Computed values

- PbSb2O6-type strontium metaantimonate: PBE+D3(BJ) CBM effective mass 0.41 mₑ
- 3R-silver indium oxide, +4.5% biaxial strain parallel to (0001): PBEsol G_VRH 29.60 GPa, VRH Young's modulus 80.70 GPa, C11 135.1 GPa, C12 52.94 GPa, C13 75.57 GPa
- LiBePS4 [I-4, no. 82]: PBEsol total (electronic + ionic) dielectric constant 7.4
- rock-salt TiC [Fm-3m]: r2SCAN DOS near EF (about ±0.2 eV) 0.130 states/eV per atom, isotropically averaged Drude plasma energy 3.809 eV, (ρλ)_avg over directions 23.39 10⁻¹⁶ Ω m²
- Sr3LaBi2 [Immm, no. 71]: SevenNet-0 (machine-learned potential) cell volume per atom 39.2 Å3/atom
- YPS4 [I-4]: AM05 cell volume per atom 22.9 Å3/atom; vs lab value: YPS4 (I41/acd): volume 22.47 Å³/atom (diffraction)
- IrCu [P-6m2, no. 187]: PET-MAD-S 1.6 (machine-learned potential) cell volume per atom 13.2 Å3/atom
- MgZn2O3 [P3m1, no. 156], uniaxially strained by +0.5% along [0001]: PBEsol transverse sound velocity vt of the polycrystalline aggregate 2.945 km/s, θD from elastic constants 433.3 K
- ordered RbBr0.25Cl0.75 [Pm-3m, no. 221]: PBEsol longitudinal sound speed in the polycrystalline material 2.964 km/s, transverse sound velocity vt of the polycrystalline aggregate 1.627 km/s, θD from elastic constants 162.9 K
- B2 ScPt [Pm-3m, no. 221]: r2SCAN DOS near EF (about ±0.2 eV) 0.552 states/eV per atom, isotropically averaged Drude plasma energy 7.470 eV, (ρλ)_avg over directions 7.491 10⁻¹⁶ Ω m²
- ordered Rb0.25K0.75Br [Pm-3m, no. 221]: PBE formation energy referenced to the Fm-3m phases of KBr and RbBr 5.969 meV atom⁻¹
- Hf2VN3 [P-3m1, no. 164]: PBEsol (remark: doubtful) cell volume per atom 10.5 Å3/atom
- LaSn2Pb [P4/mmm, no. 123]: LDA transverse sound velocity vt of the polycrystalline aggregate 1.853 km/s, θD from elastic constants 206.2 K
- zinc-blende ZnSe [F-43m, no. 216]: LDA CBM effective mass 0.08 mₑ; vs lab value: electron mass 0.17 m_e (zincblende, 300 K, density-of-states)
- YScN2 [P3m1]: PBEsol CBM effective mass 0.69 mₑ
- ordered Sc0.5In0.5N [P-4m2, no. 115], +2.4% strain along the [001] axis, no transverse cell relaxation: r2SCANh calculated band-gap energy 2.21 eV